Computed values

At the HSE06@PBE level, ordered Sn0.5Ge0.5S0.5Se0.5 [Pm, No. 6] (+3% biaxial strain in the (001) plane, other dimensions held) shows a computed smallest direct gap of 1.545 eV. At the PW91 level, CSi2O6 [C222, No. 21] shows a computed smallest direct gap of 6.008 eV. At the GGA-PBEsol level, theta-aluminium oxide [C2/m, No. 12] (+2% uniaxial strain along [001]) shows a computed smallest direct gap of 4.802 eV. In experiments on unstrained Al2O3 (hR10, R-3c), the band gap is 8.7 eV (ceramic, >99% purity). According to GW (G0W0 from PBE), hexagonal boron nitride has a computed smallest direct gap of 5.192 eV. In experiments on BN (hexagonal (layered), P63/mmc), the smallest direct gap is 6.42 eV (film, 300 K, photocurrent excitation spectroscopy). According to GW (G0W0 from PBE), AlB2N2P [Cm, No. 8] has a computed smallest direct gap of 2.637 eV. At the GGA-PBE level, MgBaNa2P2O8 [P-3, No. 147] (-1.5% biaxial strain in the (0001) plane) shows a computed smallest direct gap of 5.409 eV. At the GGA-PBE level, ordered Sc0.8Al0.2N [I4/mmm, No. 139] (+2% uniaxial strain along [100], other dimensions held) (remark: doubtful: the gap is so narrow that the bands may be crossed or inverted) shows a computed smallest direct gap of 0.089 eV. According to HSE06 hybrid DFT, GaY3N4 [P3m1] has a computed smallest direct gap of 2.186 eV.